First-principles data

According to hybrid DFT (HSE06), In3AlN4 [Pc] has a computed widest gap near the Fermi level of 1.506 eV and a computed gap between filled and empty levels of 1.506 eV. At the DFT (r2SCAN) level, tetragonal CaB$_2$H$_8$ [P4$_2$/m] shows a computed widest gap near the Fermi level of 5.697 eV and a computed gap between filled and empty levels of 5.697 eV. At the TASK level, monoclinic NbTaO$_5$ [C2] shows a computed widest gap near the Fermi level of 3.720 eV and a computed gap between filled and empty levels of 3.720 eV. According to DFT (r2SCAN), neutral $\mathrm{Va_{Na}}$ in monoclinic MnNaO$_4$ [P2$_1$/c] (24-atom simulation cell) has a computed widest gap near the Fermi level of 1.345 eV and a computed gap between filled and empty levels of 0.348 eV. At the hybrid DFT (HSE06) level, stannite SnCdCu$_2$Se$_4$ (remark: doubtful) shows a computed widest gap near the Fermi level of 0.633 eV. As measured, it has a band gap of 0.89 eV (tetragonal). According to DFT (LDA), $\mathrm{As_{N}}$ in orthorhombic GaZnNO [Pca2$_1$] (1 of 8 replaced) has a computed widest gap near the Fermi level of 0.855 eV and a computed gap between filled and empty levels of 0.855 eV. According to hybrid DFT (HSE06), $\mathrm{Cd_{Zn}}$ in monoclinic ZnBa$_2$O$_2$Cl$_2$ [C2/m] (1 of 6 replaced) has a computed widest gap near the Fermi level of 5.341 eV and a computed gap between filled and empty levels of 5.341 eV. At the hybrid DFT (HSE06) level, rhombohedral Zn$_4$Mg$_3$S$_5$Se$_2$ [R3m] shows a computed widest gap near the Fermi level of 2.964 eV and a computed gap between filled and empty levels of 2.964 eV. At the DFT (LDA) level, Hg substituting for Al (site 6 of 6) in Al6As5Sb [P3m1] (1 in 24) shows a computed widest gap near the Fermi level of 0.848 eV and a computed gap between filled and empty levels of 0.000 eV. At the PBEsol+D3 level, BeZn4S5 [R3m] shows a computed widest gap near the Fermi level of 2.351 eV and a computed gap between filled and empty levels of 2.351 eV. At the GW (G0W0@r2SCAN) level, a neutral Cl vacancy in Cs4Cl3Br [Pm-3m] (32-atom cell) shows a computed widest gap near the Fermi level of 4.580 eV and a computed gap between filled and empty levels of 1.873 eV. According to revM06, $\mathrm{Sr_{Lu}}$ in scheelite VLuO$_4$ (1 of 4 replaced) (remark: doubtful: the moment doesn't fit the electron count, so bands are partly filled on this k-mesh) has a computed widest gap near the Fermi level of 4.152 eV, a computed gap between filled and empty levels of 0.000 eV, a net spin moment of the cell of 0.747 μB and a largest spin moment on one atom of 0.252 μB. Experimentally, undoped VLuO4 (I41/amd) has a band gap of 3.8 eV (single crystal). According to r2SCAN+D4, $\mathrm{Au_{Ag}}$ in trigonal InAgP$_2$Se$_6$ [P$\bar{3}$1c] (1 of 4 replaced) has a computed widest gap near the Fermi level of 0.761 eV and a computed gap between filled and empty levels of 0.761 eV. At the MVS level, $\mathrm{Y_{La}}$ in monoclinic Al$_3$LaO$_6$ [C2/c] (1 of 4 replaced) shows a computed widest gap near the Fermi level of 5.093 eV and a computed gap between filled and empty levels of 5.093 eV. At the sX-LDA level, $\mathrm{Tl_{Hg}}$ in wurtz-stannite HgCu$_2$SiS$_4$ (1 of 4 replaced) (remark: doubtful: a hybrid seldom loses a moment, so this one has probably kept a false state from its start) shows a computed widest gap near the Fermi level of 1.000 eV, a computed gap between filled and empty levels of 0.000 eV, a net spin moment of the cell of 0.004 μB and a largest spin moment on one atom of 0.001 μB. According to hybrid DFT (HSE06), $\mathrm{In_{Sc}}$ in 3R-CuScO$_2$ (with 14.3% indium) has a computed widest gap near the Fermi level of 3.596 eV and a computed gap between filled and empty levels of 3.596 eV. Experiment gives undoped CuScO2 (3-layer polytype, R-3m) an optical gap of 3.88 eV (powder, UV-vis absorption spectra). According to evGW@r2SCAN, neutral $\mathrm{Te_{S}}$ (site 1 of 3) in orthorhombic Hg$_2$Cd$_4$S$_5$Te [C222] (24-atom simulation cell) has a computed widest gap near the Fermi level of 0.814 eV and a computed gap between filled and empty levels of 0.814 eV. According to hybrid DFT (HSE06), $\mathrm{P_{As}}$ in orthorhombic AlNa$_3$As$_2$ [Ibam] (1 of 16 replaced) has a computed widest gap near the Fermi level of 1.657 eV and a computed gap between filled and empty levels of 1.657 eV. At the mBEEF level, $\mathrm{Si_{N}}$ in pyrite-type GeN$_2$ (1 of 16 replaced) shows a computed widest gap near the Fermi level of 1.243 eV and a computed gap between filled and empty levels of 0.000 eV. At the DFT-PBEsol level, $\mathrm{C_{P}}$ (site 1 of 2) in triclinic MgSb$_2$P$_2$O$_{10}$ [P1] (1 of 6 replaced) (remark: doubtful: it relaxed to a cell whose proportions differ from the given one's by over 8%) shows a computed widest gap near the Fermi level of 1.151 eV and a computed gap between filled and empty levels of 0.175 eV. According to HSE06+D3(BJ), trigonal Ga$_3$In$_3$P$_5$As [P3m1] has a computed widest gap near the Fermi level of 1.457 eV and a computed gap between filled and empty levels of 1.457 eV. According to HLE16, Zn substituting for B in NaBH4 [P42/nmc] (1 in 8) has a computed widest gap near the Fermi level of 6.164 eV and a computed gap between filled and empty levels of 0.000 eV. At the r2SCAN0 level, $\mathrm{In_{Pb}}$ in rhombohedral Pb$_2$HgSr$_4$ [R$\bar{3}$m] (1 of 8 replaced) (remark: doubtful) shows a computed widest gap near the Fermi level of 0.873 eV, a computed gap between filled and empty levels of 0.873 eV and a net spin moment of the cell of 1 μB. At the vdW-DF3-opt1 level, 2H-CuYO$_2$ [P6$_3$/mmc] shows a computed widest gap near the Fermi level of 2.737 eV and a computed gap between filled and empty levels of 2.737 eV. In experiments on CuYO2 (phase not stated), the optical gap is 3.5 eV.